Computed values

HSE06 hybrid DFT predicts that the (0 1 0) facet of SiGe in P2₁/m (7.8 Å thick hydrogen-passivated film) has a computed E_gap of 1.79 eV. Experimentally, Si0.5Ge0.5 (alloy, amorphous) has an optical gap of 1.45 eV (film, hydrogenated a-Si,Ge:H, about 50 at.% Ge, glow discharge, Tauc plot). HSE06 hybrid DFT predicts that the (0 1 0) facet of PtAl₃ in Pnma (slab thickness = 11.5 Å) has a computed E_gap of 0.00 eV. r2SCAN+D3(BJ)-ATM gives Sc₅S₂ in C2/c a computed E_gap of 0.00 eV. HISS gives the (1 0 0) facet of Hf₂Zr₃C₅ in C2/m (slab thickness = 14.2 Å) a computed E_gap of 0.00 eV. HISS predicts that the (100) surface of Ta2WSi2 in P4/mbm (13.1 Å film) has a computed E_gap of 0.00 eV. r2SCAN meta-GGA gives HfSc₂Ru₂Ga in I4/mmm a computed E_gap of 0.00 eV. MS-PBEl predicts that LaYS₂ in R3̄m has a computed E_gap of 0.00 eV. BEEF-vdW gives the (1 1 0) facet of MgSc₂Zn in Fm3̄m (slab thickness = 9.7 Å) a computed E_gap of 0.00 eV. HISS gives Ta₃Co₅ in Cmmm a computed E_gap of 0.00 eV. HSE06+D3(BJ) predicts that a two-dimensional structure of Pt₃Sn₂SeS₉ in Cm (1 monolayer) has a computed E_gap of 1.82 eV. HSE06 hybrid DFT predicts that the (1 0 0) facet of CaPdPtGe₂ in I4̄m2 (slab thickness = 8.6 Å) has a computed E_gap of 0.00 eV. HSE06 hybrid DFT gives the (1 1 0) facet of IrCoPtAl in P4mm (slab thickness = 5.9 Å) a computed E_gap of 0.00 eV. r2SCAN meta-GGA gives the (110) surface of Cs2Pt2NiSe4 in Fmmm (11.3 Å film) a computed E_gap of 0.00 eV. SCAN+rVV10 predicts that MoCoNiSi₃ in Pm has a computed E_gap of 0.00 eV. HSE06+D3 gives Sb2AsS2 in C2/m a computed E_gap of 0.62 eV. r2SCAN+D4 predicts that the (1 0 0) facet of Mg₂ZnS₂Se in Cmc2₁ (slab thickness = 17.9 Å) has a computed E_gap of 3.44 eV. PBEsol+DMFT predicts that LaPdSi in Fdd2 has a computed E_gap of 0.00 eV. DFT (PBEsol) predicts that Ag₂SiAs₂ in I4̄2d has a computed E_gap of 0.00 eV. HSE06 hybrid DFT predicts that the (1 1 0) facet of AuSnSb₂ in I4̄2d (slab thickness = 9.0 Å) (remark: doubtful: the gap is so narrow that the bands may be crossed or inverted) has a computed E_gap of 0.14 eV. MS-B86bl gives Ta₃Si₂ in P4/mbm a computed E_gap of 0.00 eV. r2SCAN+rVV10 predicts that the (1 1 0) facet of Nb₅S₂ in I4/mmm (slab thickness = 11.8 Å) has a computed E_gap of 0.00 eV. HSE06 hybrid DFT gives Nb₅GaSn₂ in C2/c a computed E_gap of 0.00 eV. As measured, Nb5GaSn2 (I4/mcm) has a band gap of 0 eV (a metal, no gap). LC-ωPBE predicts that W₃Se₃S₂Te in Cm has a computed E_gap of 5.24 eV. HSE06 hybrid DFT predicts that a (110)-oriented slab of SnAu (around 15 angstroms thick, outermost tin swapped out for indium) has a computed E_gap of 0.00 eV.